{"compound": "HfK2O6Rh", "space_group": "Fm-3m, #225", "method": "DFT (r2SCAN)", "volume [Å³/atom]": 12.7}
{"compound": "AgC4NaSr", "space_group": "I4mm, #107", "method": "DFT (r2SCAN)", "volume [Å³/atom]": 20.2}
{"compound": "LiCu3", "space_group": "P4/mmm", "method": "DFT (PBEsol)", "volume [Å³/atom]": 11.8}
{"compound": "raspite-type lead(II) tungstate", "experimental value": "volume = 14.89 Å³/atom (diffraction)", "method": "DFT (r2SCAN)", "volume [Å³/atom]": 15.2}
{"compound": "AcRbS2", "space_group": "R-3m, #166", "method": "hybrid DFT (HSE06)", "volume [Å³/atom]": 33.0}
{"compound": "SrBe2P2", "space_group": "I4/mmm", "method": "r²SCAN+rVV10", "volume [Å³/atom]": 16.7}
{"compound": "hexagonal Na3P", "space_group": "P63/mmc", "experimental value": "volume = 23.32 Å³/atom (165 K, diffraction)", "method": "LAK", "volume [Å³/atom]": 22.4}
{"compound": "Li3(BF4)F2", "space_group": "P-3m1", "method": "DFT (r2SCAN)", "volume [Å³/atom]": 11.2}
{"compound": "KTaF6", "space_group": "P63/mmc", "method": "DFT (r2SCAN)", "volume [Å³/atom]": 23.5}
{"compound": "MnTiO3", "space_group": "R3c", "experimental value": "MnTiO3 (R-3): volume = 10.89 Å³/atom (diffraction)", "method": "r²SCAN+U+rVV10", "volume [Å³/atom]": 10.7}
{"compound": "defect chalcopyrite zinc thiogallate", "space_group": "I-4, #82", "method": "r²SCAN+rVV10", "volume [Å³/atom]": 20.6}
{"compound": "CaH2O2-II", "experimental value": "CaH2O2 (P-3m1): volume = 10.97 Å³/atom (298 K, diffraction)", "method": "DFT (PBE)", "volume [Å³/atom]": 9.9}
{"compound": "NiSc3Si3", "space_group": "C2/m, #12", "method": "DFT (PBE)", "volume [Å³/atom]": 16.8}
{"compound": "TiTaB4", "space_group": "P6/mmm", "method": "DFT (r2SCAN)", "volume [Å³/atom]": 8.8}
{"compound": "Li4Sb4Sr3", "space_group": "Immm, #71", "experimental value": "volume = 26.35 Å³/atom (diffraction)", "method": "DFT (PBE)", "volume [Å³/atom]": 26.3}
{"compound": "Cl2Mg3Se4Si", "space_group": "Pnma, #62", "method": "DFT (r2SCAN)", "volume [Å³/atom]": 23.1}
{"compound": "Ba6O11Pa2", "space_group": "P1, #1", "system": "nonmagnetic calculation", "method": "DFT (r2SCAN)", "volume [Å³/atom]": 20.2}
{"compound": "Br6Cs2RbTl", "space_group": "Fm-3m, #225", "method": "HSEsol", "volume [Å³/atom]": 40.7}
{"compound": "ClORb3", "space_group": "R-3c, #167", "method": "DFT (r2SCAN)", "volume [Å³/atom]": 31.4}
{"compound": "T′-La2CuO4", "space_group": "I4/mmm", "experimental value": "La2CuO4 (Cmce): volume = 13.58 Å³/atom (diffraction)", "method": "DFT (r2SCAN)", "volume [Å³/atom]": 14.5}
{"compound": "KNaSO4", "space_group": "P3m1", "experimental value": "volume = 13.96 Å³/atom (diffraction)", "method": "DFT (r2SCAN)", "volume [Å³/atom]": 13.8}
{"compound": "tantalum(V) oxide", "space_group": "I4_1/amd, #141", "experimental value": "Ta2O5 (Pmmm): volume = 12.73 Å³/atom (diffraction)", "method": "DFT (r2SCAN)", "volume [Å³/atom]": 13.8}
{"compound": "Tl2S", "space_group": "P31m", "experimental value": "Tl2S (R3): volume = 28.71 Å³/atom (diffraction)", "method": "rev-vdW-DF2", "volume [Å³/atom]": 30.0}
{"compound": "F2HfO2Zn", "space_group": "P2/c, #13", "method": "r²SCAN+rVV10", "volume [Å³/atom]": 12.0}
{"compound": "lithium hydroxide", "space_group": "P3_112, #151", "experimental value": "LiOH (P4/nmm): volume = 9.08 Å³/atom (diffraction)", "method": "optB86b-vdW", "volume [Å³/atom]": 7.3}
{"compound": "AlGaNi2", "space_group": "Fm-3m, #225", "method": "DFT (r2SCAN)", "volume [Å³/atom]": 11.8}
{"compound": "Cu2O5Y2", "space_group": "P2_12_12, #18", "experimental value": "Cu2O5Y2 (Pna21): volume = 13.14 Å³/atom (diffraction)", "method": "DFT (r2SCAN)", "volume [Å³/atom]": 13.2}
{"compound": "AlZr", "space_group": "R-3m, #166", "method": "DFT (PBEsol)", "volume [Å³/atom]": 18.7}
{"compound": "claudetite II (diarsenic trioxide)", "experimental value": "volume = 15.41 Å³/atom (diffraction)", "method": "r²SCAN+rVV10", "volume [Å³/atom]": 16.0}
{"compound": "Bi2MnO4", "space_group": "P2_1, #4", "method": "r²SCAN+rVV10", "volume [Å³/atom]": 16.8}
{"compound": "F6LiNiZn", "space_group": "Cmmm, #65", "method": "r²SCAN+U", "volume [Å³/atom]": 10.7}
{"compound": "KNaLu2O4", "space_group": "R-3m", "method": "r²SCANh", "volume [Å³/atom]": 14.1}